DFT results

## AuIn₃As₂Se₂ (space group P4̄m2, No. 115)
PET-OMAD-S (machine-learned potential) results
atomic volume: 27.7 Å³/atom

## L12 TiPt3 (space group Pm-3m), +1.2% biaxial strain in the (001) plane
MEAM (force field) results
atomic volume: 15.5 Å³/atom
measured: unstrained TiPt3 (Pm-3m): volume = 14.80 Å³/atom (diffraction)

## HfGeSi₄N₈ (space group I4̄, No. 82), +1.5% uniaxial strain along [001]
PET-MAD-S 1.6 (machine-learned potential) results
atomic volume: 10.7 Å³/atom

## 8H-ZnS (space group P63mc), +1% biaxial strain in the (10-10) plane
Stillinger-Weber (force field) results
atomic volume: 19.9 Å³/atom
measured: unstrained ZnS (8-layer polytype, P63mc): volume = 19.71 Å³/atom (diffraction)